Computed values

According to PET-OMAD-S (machine-learned potential), Ca4Bi2O (space group I4/mmm) has an atomic volume of 26 Å^3/atom. According to LAK, SrZn₂ (space group Fd3̄m, No. 227) has a calculated band gap Eg of 0.0 eV. At the PBEsol level, nickel(II) telluride (space group P6₃/mmc, No. 194) (constrained to the TiTe lattice) shows a total magnetic moment per atom of 0.0 μ_B/atom. At the PBE level, scandium mononitride (space group P6₃mc, No. 186) (constrained to the InN lattice) shows a polycrystalline shear modulus in the Voigt-Reuss-Hill approximation of 50.94 GPa, an aggregate Young's modulus Y (VRH) of 126.8 GPa, a single-crystal elastic constant C11 of 162.8 GPa, a single-crystal elastic constant C12 of 60.36 GPa and a single-crystal elastic constant C13 of 50.15 GPa. According to PET-MAD-S 1.6 (machine-learned potential), ZrSnS₄ (space group P4̄m2, No. 115) (remark: without LO-TO splitting) has a highest optical phonon frequency at Γ of 382 cm⁻¹. According to PBEsol, CdCo₂SnO₆ (space group R3, No. 146) has a formation energy from the elements of -1.2 eV per atom. At the PBE level, ZrTa₅C₆ (space group P3̄m1, No. 164) shows an atomic volume of 11 Å^3/atom. In experiments on In0.5Ga1.5O3 (alloy, monoclinic beta-Ga2O3 type (dominant), C2/m), the band gap is 4.55 eV (film). At the PBE+D3(BJ) level, ordered In₀.₅Ga₁.₅O₃ (space group Cm, No. 8) (+2.25% strain applied along the [010] axis) shows a calculated band gap Eg of 1.5 eV. At the PET-MAD-S 1.6 (machine-learned potential) level, LuZn₃PAs₂ (space group P6̄m2, No. 187) shows a formation energy from the elements of -0.5 eV per atom. At the WC level, ordered TlCl₀.₅Br₀.₅ (space group R3̄m, No. 166) shows a polycrystalline shear modulus in the Voigt-Reuss-Hill approximation of 8.13 GPa, an aggregate Young's modulus Y (VRH) of 21.94 GPa, a single-crystal elastic constant C11 of 35.54 GPa, a single-crystal elastic constant C12 of 15.46 GPa and a single-crystal elastic constant C13 of 22.05 GPa. According to PBE, Al5B2P7 (space group Imm2) (+3% biaxial strain in the (001) plane, other dimensions held) has a reciprocal of the direction-averaged inverse hole effective mass of 0.297 m_e. At the PBE level, BaSr₂Sn₃O₉ (space group P4/mmm, No. 123) shows an atomic volume of 14 Å^3/atom.